{"formula": "MgPd2", "sg": "Pnma", "xc": "PET-OMat-S (machine-learned potential)", "volume [Å³ per atom]": 16}
{"formula": "K2TlBr3", "sg": "Immm", "xc": "r2SCAN", "volume [Å³ per atom]": 37}
{"formula": "BaSrNCl", "sg": "R3m, rhombohedral", "xc": "PBEsol", "volume [Å³ per atom]": 24}
{"formula": "Pd3Ni5", "sg": "Cmmm, orthorhombic", "xc": "PBEsol", "volume [Å³ per atom]": 12}
{"formula": "Pb5SSe2Te2", "sg": "I4mm", "xc": "PBEsol", "volume [Å³ per atom]": 30}
{"formula": "CoNi5", "sg": "P2/m, monoclinic", "xc": "MACE-MPA-0 (machine-learned potential)", "volume [Å³ per atom]": 11}
{"formula": "BeHgS2", "sg": "Pmn2_1, orthorhombic", "xc": "PBEsol", "volume [Å³ per atom]": 19}
{"formula": "ZrTaW2C4", "sg": "P2_1/m, monoclinic", "xc": "r2SCAN", "volume [Å³ per atom]": 11}
{"formula": "BaMg2Zn2Ge2", "sg": "R-3m, rhombohedral", "xc": "PBEsol", "volume [Å³ per atom]": 21}
{"formula": "Sr4AlGa5", "sg": "Amm2, orthorhombic", "xc": "PET-OMAD-S (machine-learned potential)", "volume [Å³ per atom]": 27}
{"formula": "Nb2N3", "sg": "Pnma, orthorhombic", "xc": "PBEsol", "volume [Å³ per atom]": 10}
{"formula": "Mg5SSe4", "sg": "I-4, tetragonal", "xc": "LDA", "volume [Å³ per atom]": 25}
{"formula": "HfMnRhGe", "sg": "F-43m, cubic", "xc": "PBEsol", "volume [Å³ per atom]": 14}
{"formula": "CoNiAl2", "sg": "P4/mmm, tetragonal", "xc": "rVV10", "volume [Å³ per atom]": 12}
{"formula": "La3Ag2Ga4", "sg": "C2/m, monoclinic", "xc": "r2SCAN", "volume [Å³ per atom]": 24}
{"formula": "VMoB2", "sg": "Pmc21", "xc": "SevenNet-0 (machine-learned potential)", "volume [Å³ per atom]": 10}
{"formula": "GdTe3", "sg": "Cmcm, orthorhombic", "xc": "rVV10", "volume [Å³ per atom]": 32}
{"formula": "LiNbO2", "sg": "P6_3/mmc, hexagonal", "xc": "MACE-MPA-0+D3(BJ) (machine-learned potential)", "volume [Å³ per atom]": 10, "measured": "volume 9.66 Å³/atom (diffraction)"}
{"formula": "Na4MoN2S2", "sg": "P-1, triclinic", "xc": "PET-MAD-S 1.6 (machine-learned potential)", "volume [Å³ per atom]": 20}
{"formula": "Cr4FeAl6", "sg": "Immm, orthorhombic", "xc": "MACE-MPA-0 (machine-learned potential)", "remark": "not the ground state", "volume [Å³ per atom]": 14}
{"formula": "Au3Ag2In", "sg": "Pmmn, orthorhombic", "xc": "r2SCAN", "volume [Å³ per atom]": 18}
{"formula": "Li2O", "sg": "P4_2/mnm, tetragonal", "xc": "SevenNet-0 (machine-learned potential)", "volume [Å³ per atom]": 10, "measured": "Li2O (Fm-3m): volume 8.18 Å³/atom (diffraction)"}
{"formula": "FeSb2O6", "sg": "P4_2/mnm, tetragonal", "xc": "PET-OMat-S (machine-learned potential)", "volume [Å³ per atom]": 12}
{"formula": "Mg2CoRhSi", "sg": "Pmc2_1, orthorhombic", "xc": "PBEsol", "volume [Å³ per atom]": 15}
{"formula": "IrIn2", "sg": "Fm-3m, cubic", "xc": "HSE06", "volume [Å³ per atom]": 21}
{"formula": "TaNb8", "sg": "Immm, orthorhombic", "xc": "PBEsol", "volume [Å³ per atom]": 17}
{"formula": "KRbCdSiS4", "sg": "I222, orthorhombic", "xc": "SevenNet-l3i5+D3(BJ) (machine-learned potential)", "volume [Å³ per atom]": 25}
{"formula": "AgBC4P3N", "sg": "R3m, rhombohedral", "xc": "PET-MAD-S 1.6 (machine-learned potential)", "volume [Å³ per atom]": 25}
{"formula": "LaAlS3", "sg": "R-3c", "xc": "rSCAN", "volume [Å³ per atom]": 20}
{"formula": "Ti3AuAl2", "sg": "P4/mmm, tetragonal", "xc": "r²SCAN+SOC", "volume [Å³ per atom]": 16}
{"formula": "Ca2Ir2GaSi", "sg": "P4mm", "xc": "HSE12", "volume [Å³ per atom]": 20}
{"formula": "NiV2O6", "sg": "Amm2, orthorhombic", "xc": "r2SCAN", "volume [Å³ per atom]": 14, "measured": "NiV2O6 (P-1): volume 10.88 Å³/atom (diffraction)"}